| Compound | Space group | Functional | Remark | Result | experiment |
|---|---|---|---|---|---|
| Cu2Si2As3P | Pmn21 | DFT-r2SCAN | - | transport spin polarization (negative if minority spins dominate) 0.00 %; ħω_p (minimum over directions) 2.77 eV; max. eigenvalue of the ωp tensor 3.91 eV; product of bulk resistivity and electron mean free path 21.4 10⁻¹⁶ Ω m²; ρλ figure of merit along the optimum axis 15.3 10⁻¹⁶ Ω m²; ρ × λ (worst-case axis) 28.3 10⁻¹⁶ Ω m² | - |
| half-Heusler ZrNiSn | F-43m | DFT-r2SCAN | - | κph,a (300 K, r2SCAN BTE) 17.89 W m-1 K-1; κL along b at room temperature (r2SCAN, phonon BTE) 17.89 W m-1 K-1; κph ∥ c (300 K, BTE, r2SCAN) 17.89 W m-1 K-1; phonon mean-free-path at a normalised accumulated thermal conductivity of 0.5 at room temperature (Peierls–Boltzmann equation, r²SCAN) 47.3 nm; Tr(κL)/3 of the isotopically pure material at room temperature (BTE, r2SCAN functional) 19.95 W m-1 K-1; four-phonon contribution to the total scattering rate of heat-carrying phonons at room temperature (BTE, r2SCAN) 4.2 % | thermal conductivity = 11.4 W/(m K) (295 K, quoted from Shen et al.), thermal conductivity = 17.2 W/(m K) (half-Heusler, 298 K, annealed one week) |
| Cd1 In1 | I41md | DFT-r2SCAN | - | ħω_p (minimum over directions) 7.02 eV; max. eigenvalue of the ωp tensor 7.59 eV; plasma frequency for light polarized along a 7.59 eV; ωp,b 7.59 eV; ħω_p,c 7.02 eV; √⟨v_F²⟩ 12.77 10⁵ m/s | - |
| Ta5Nb4Ni28 | P21/m | DFT-r2SCAN | - | bulk modulus K 237 GPa | - |
| B4 Mg1 Ti1 | P6/mmm | DFT-r2SCAN | - | E_form -0.62 eV/atom | - |
| La5 Li3 O12 Sr3 (11-1) surface | Pm | DFT-r2SCAN | - | surface energy per unit area 0.97 J/m2 | - |
| P3 Pa1 Sr2 | C2/m | r2SCAN+rVV10 | - | crystallographic density Dx 5.19 g/cc; formation energy ΔEcp relative to the most competing phases -123 meV atom⁻¹; E_coh 5.01 eV/atom | - |
| C4 Nb1 Ti2 W1 | Cmmm | DFT-r2SCAN | - | E_form -0.68 eV/atom | - |
| Ho2 O6 S1 | C2/c | DFT-r2SCAN | - | G-modulus 55 GPa; E-modulus 147 GPa | - |
| Dy3 Ge4 La2 | P21/c | DFT-r2SCAN | 4f moments left out | net magnetization 0.00 μ_B/atom | - |
| low-temperature monoclinic BaBiO3 | P21/c | DFT-HSE06 | - | theoretical min. direct gap 1.79 eV | - |
| Ac1 Al1 Li2 S4 | I-42m | DFT-r2SCAN | - | G-modulus 31 GPa; E-modulus 80 GPa | - |